DFT results

Calculations on the (010) surface of V3B4 (space group Immm) (7.5 Å film) with hybrid DFT (HSE06) (remark: doubtful: it includes the strain energy of another functional's geometry) yield a specific surface energy of 4.51 J/m².
Calculations on P substituting for C in PbCO2Cl (space group C2/m) (1 in 8) with optB86b-vdW yield a total spin magnetic moment of the cell of 1 μ_B.
With DFT (r2SCAN), we obtain for In replacing Sn in Cr1 Se4 Sn1 Zn1 (space group #74) (site fraction 1/4) a unit-cell parameter a of 7.708 Å, a b lattice parameter of 7.695 Å, a c of 10.95 Å, a mean dopant–neighbour distance over the 6 closest atoms of 2.722 Å and a relative change in volume per atom of -0.460 %.
With r²SCAN+rVV10, we obtain for orthorhombic germanium(II) sulfide (space group #62) a calculated minimum vertical band gap of 1.266 eV. When it is measured, the smallest direct gap is 1.7 eV (single crystal, 20 K, photoreflectance).
Calculations on the (11-20) surface of C40 NbSi2 (space group P6422) (4.0 Å film) with DFT (PBEsol) yield a specific surface energy of 2.29 J/m².
With GAM, we obtain for Al replacing Ge (site 1 of 2) in ordered Ge0.1875Si0.8125 (space group #1) (site fraction 1/6) a calculated maximum gap around the Fermi energy of 0.798 eV and a calculated energy separation between the highest filled and lowest empty states of 0.000 eV.
With DFT (r2SCAN), we obtain for Sc replacing In in damiaoite (PtIn2) (site fraction 1/16) a unit-cell parameter a of 6.405 Å, a mean dopant–neighbour distance over the 4 closest atoms of 2.743 Å and a relative change in volume per atom of 0.080 %.
Calculations on the (110) surface of Sc3CoZn2 (space group P4/mmm) (9.0 Å film) with hybrid DFT (HSE06) yield a calculated band gap of 0.00 eV.
With hybrid DFT (HSE06), we obtain for a (10-11) slab of Co6 Nb2 Ta5 (space group #166) (4.2 Å thick) a DOS near E_F (about ±0.2 eV) of 0.590 states/eV per atom, a spin polarization near E_F of -14.42 % and a maximum local spin moment of 1.804 μ_B.
Calculations on a neutral Li interstitial in In6GaAs7 (space group I-4m2) (28-atom cell) with optB88-vdW yield a calculated energy separation between the highest filled and lowest empty states of 0.000 eV.
With AM05, we obtain for a (010) film of Ag1 La2 Si1 (~9 Å thick, indexed on the ordered crystal's axes, outermost Ag replaced by Au) a DOS near E_F (about ±0.2 eV) of 1.010 states/eV per atom.
Calculations on a (110) slab of Pb3 Se1 Sn3 Te5 (space group #10) (3.9 Å thick) with DFT (PBEsol) yield a calculated band gap of 0.00 eV.
With GAM, we obtain for Ag2GeS2Te (space group Imm2) a calculated maximum gap around the Fermi energy of 0.478 eV and a calculated energy separation between the highest filled and lowest empty states of 0.478 eV.
With hybrid DFT (HSE06), we obtain for Pt substituting for Si in TaSi2 (space group P3212) (1 in 18) a ΔE_sub of 0.54 eV.
With DFT (r2SCAN), we obtain for a neutral In antisite on the Al site (site 2 of 5) in ordered In0.125Al0.875P0.125As0.875 (space group #8) (32-atom simulation cell, with respect to the elemental phases) a ΔE_f of 0.68 eV.
With hybrid DFT (HSE06), we obtain for a (010) slab of Cd1 Mg2 Te3 (space group #9) (20.5 Å thick) a CBM depth below vacuum of 3.43 eV.